Calculated properties

| compound | symmetry | system | expt. | theory | remark | result |
|---|---|---|---|---|---|---|
| ZrBr2I2 | P-1 | V substituting for Zr, 1 in 6 | - | r2SCAN+D3(BJ) | - | net spin moment of the cell 1 μB; largest spin moment on one atom 1.172 μB |
| stannite AZTS | - | point defect Br_S, 1 in 16 | - | PBEsol | - | theoretical gap between filled and empty levels 0.000 eV |
| ordered CdS0.5Se0.5 | #160 | point defect Se_S× (site 1 of 4), 48-atom cell, from the pure elements | - | HSE06 | - | formation energy 0.01 eV |
| HfZr4NbN6 | P3m1 | neutral Zr vacancy (site 2 of 4), 36-atom cell | - | PBEsol | - | density of states within about 0.4 eV of the Fermi level 0.303 states/eV per atom |
| wolframite-type magnesium wolframate | - | point defect Bi_Mg, 1 in 4 | undoped MgWO4 (wolframite, monoclinic, P2/c): band gap = 4.06 eV | r2SCAN | - | theoretical widest gap near the Fermi level 2.413 eV; theoretical gap between filled and empty levels 0.311 eV |
| orthorhombic dibarium silicate | #62 | point defect S_O (site 2 of 3), 1 in 16 | - | HSE06 | - | lattice constant a 7.804 Å; lattice constant b 5.811 Å; lattice constant c 10.33 Å; mean distance from the doped site to its nearest neighbour 2.076 Å; change in volume per atom 4.525 % |
| ScY2Ga2InN6 | #38 | - | - | r2SCAN | - | density 5.465 g/cm³; mean distance to the nearest neighbour 2.106 Å; lattice constant a 4.703 Å; lattice constant b 3.711 Å; lattice constant c 19.54 Å; mean distance from Sc to its 5 nearest neighbours 2.172 Å |
| AgMoZr6(100) surface | #12 | 11.6 Å film | - | LDA | doubtful: it includes the strain energy of another functional's geometry | surface energy 1.80 J/m2 |
| lanthanum cobalt manganese oxide | #148 | - | - | SevenNet-0 (machine-learned potential) | - | volume 12.1 Å³/atom |
| Ni2RhFe | #123 | point defect Rh_Fe×, 32-atom cell | - | PBEsol | - | density of states within about 0.4 eV of the Fermi level 1.110 states/eV per atom; spin polarisation near the Fermi level -16.77 %; net spin moment of the cell 35.89 μB; largest spin moment on one atom 2.950 μB |
| Tl2ZrS3 | P21/m | neutral S vacancy (3-fold site), 24-atom cell | - | revPBE0 | - | theoretical widest gap near the Fermi level 1.067 eV; theoretical gap between filled and empty levels 0.605 eV |
| ordered In0.875Ga0.125Se | #8 | - | - | r2SCAN+D3(BJ) | - | formation energy -0.66 eV/atom |
| AlAgY | #156 | - | - | AM05 | - | density of states within about 0.4 eV of the Fermi level 0.630 states/eV per atom |
| WHf2Si2(101) surface | #127 | 13.0 Å film | - | r2SCAN | - | surface energy 2.66 J/m2 |
| Ag2In2GeO6 | C2/m | neutral In vacancy, 33-atom cell | - | HSE06 | doubtful: the k-mesh, or the interpolation on it, may be too coarse | theoretical gap between filled and empty levels 0.042 eV |
| W2Si | #140 | point defect Ga_Si, 1 in 8 | - | r2SCAN-L | - | density of states within about 0.4 eV of the Fermi level 0.594 states/eV per atom |
| chalcopyrite silver thioaluminate | - | point defect Hg_Ag, 1 in 8 | - | r2SCAN | - | substitution energy 1.45 eV |
| SnCoMn2 | #216 | point defect Fe_Sn, 25% Fe | - | HSE06 | doubtful: the run may have ended in a false, metastable or unconverged electronic or spin state | density of states within about 0.4 eV of the Fermi level 0.255 states/eV per atom; spin polarisation near the Fermi level -22.75 %; net spin moment of the cell 45.97 μB; largest spin moment on one atom 4.694 μB |
| Ba6Pt2Au | P-31m | (10-10) surface, 20.5 Å film | - | PET-MAD-S 1.6 (machine-learned potential) | - | surface energy 0.57 J/m2 |
| LaSrPSe | #160 | point defect Sr_La×, 28-atom cell, from the pure elements | - | MACE-MPA-0 (machine-learned potential) | - | formation energy 0.80 eV |
| Sn2V(0001) surface | #180 | 4.9 Å film | - | r2SCAN | - | work function 4.22 eV |
| FeCoNi3Pt3 | C2/m | - | - | HSE06 | - | theoretical band gap 0.00 eV |
| CrCu2S4 | - | two-dimensional crystal | - | r2SCAN | - | lattice constant a 5.242 Å; height between the outermost atoms 2.549 Å |
| Al4PAsSb2(11-20) surface | #156 | 4.1 Å film | - | PET-OMAD-S+D3(BJ) (machine-learned potential) | - | surface energy 0.80 J/m2 |
| FeW3B3 | #63 | point defect Mo_W (15-fold site), 1 in 18 | - | HSE06 | - | density of states within about 0.4 eV of the Fermi level 0.376 states/eV per atom |
| Sc3P2Bi | #194 | - | - | HISS | - | density of states within about 0.4 eV of the Fermi level 0.272 states/eV per atom |
| Ga4Rh2Mg | #136 | point defect Vac_Ga×, 28-atom cell | - | MVS | - | density of states within about 0.4 eV of the Fermi level 0.376 states/eV per atom |
| Mn2CrC | #63 | point defect Vac_C×, 24-atom cell | - | HSE06 | - | density of states within about 0.4 eV of the Fermi level 0.556 states/eV per atom |
| CoSrAsO6(11-20) surface | #149 | 9.7 Å film | - | HSE06 | - | ionization energy 8.08 eV |
| CdPb3SSe3 | #44 | two-dimensional crystal, 2 layers | - | r2SCAN+rVV10 | doubtful | ionization energy 4.67 eV |
| ThNa2Rb2O4 | #12 | point defect Pb_Na, 1 in 6 | - | r2SCAN+rVV10 | - | theoretical widest gap near the Fermi level 1.851 eV; theoretical gap between filled and empty levels 0.435 eV |
| CrB-type nickel monoboride | - | point defect P_B, 1 in 12 | - | PBEsol | - | density of states within about 0.4 eV of the Fermi level 0.372 states/eV per atom |